Within DFT (LDA), cubic cesium tin bromide Cs₂SnBr₆ [Fm-3m, no. 225] (using the Cs₂SnI₆ cell parameters) is found to have a computed smallest direct gap of 1.480 eV. IrCu2Al3 [Fmm2] (at 1.5 GPa) was studied in DFT (r2SCAN), where its lattice constant a equals 4.597 Å, its lattice constant b equals 8.276 Å, its lattice constant c equals 8.556 Å, its density equals 8.167 g/cm³, its mean distance to the nearest neighbour equals 2.410 Å and its shortest distance from Cu to its first shell of neighbours equals 2.299 Å. Within DFT (PBE), hexagonal niobium molybdenum nitride NbMoN₂ [P-6m2, no. 187] is found to have a lowest optical phonon at the zone centre (negative if imaginary) of 178.0 cm⁻¹. Within DFT (LDA), wurtzite SiGe (ε_biax = -1.2% in the (11-20) plane) is found to have an energy relative to the unstrained cell of 3.685 meV/atom and a mean in-plane stress, positive in tension of -2.360 GPa. rutile HfO₂ was studied in DFT (LDA), where its shear modulus (Hill average) equals 109.2 GPa, its Young's modulus (Hill average) equals 285.2 GPa, its elastic constant C11 equals 298.0 GPa, its elastic constant C12 equals 219.4 GPa and its elastic constant C13 equals 172.0 GPa. Experiment gives HfO2 (P21/c) a shear modulus of 109.2 GPa (powder, sonic resonance at room temperature). Experiment gives HfO2 (monoclinic, P21/c) a Young's modulus of 240 GPa (298 K). cubic zinc scandium oxide ZnSc₂O₄ [Fd-3m, no. 227] was studied in DFT (PBEsol), where its volume equals 11.7 Å³ per atom. A sheet of molybdenum sulfide MoS₃ was studied in DFT (PBE) (remark: doubtful), where its lattice constant b equals 6.863 Å. trigonal indium gallium nitride InGa₂N₃ [P3m1, no. 156] (applied [11-20]–[0001] shear of +6.75%) was studied in HSE06@PBE, where its computed band gap equals 1.31 eV. tetragonal Al₃P₂As [I-4m2, no. 119] was studied in MACE-MPA-0 (machine-learned potential), where its elastic constant C44 equals 58.04 GPa, its Poisson's ratio (Hill average) equals 0.304, its Vickers hardness (empirical estimate) equals 6.349 GPa, its longitudinal speed of sound in a polycrystal equals 7.300 km/s, its transverse speed of sound in a polycrystal equals 3.872 km/s and its elastic Debye temperature equals 463.4 K. Within DFT (PBEsol), orthorhombic intermetallic TiTa [Cmmm, no. 65] (ε_biax = +2% in the (001) plane) is found to have a lattice constant a of 3.293 Å, a lattice constant b of 4.683 Å, a lattice constant c of 4.472 Å, a density of 11.02 g/cm³, a mean distance to the nearest neighbour of 2.777 Å and a shortest distance from Ti to its first shell of neighbours of 2.777 Å. Within PET-OMat-S (machine-learned potential), trigonal Se [P3₂21, no. 154] (remark: doubtful: it includes the strain energy of another functional's geometry) is found to have an energy relative to the P3121 structure of -1.20 meV/atom. D022 Al₃V ((001)-plane biaxial strain: +3.6%, cell clamped out of plane) was studied in WC, where its density of states within about 0.2 eV of the Fermi level equals 0.276 states/eV per atom and its mean Fermi velocity equals 1.871 10⁵ m/s.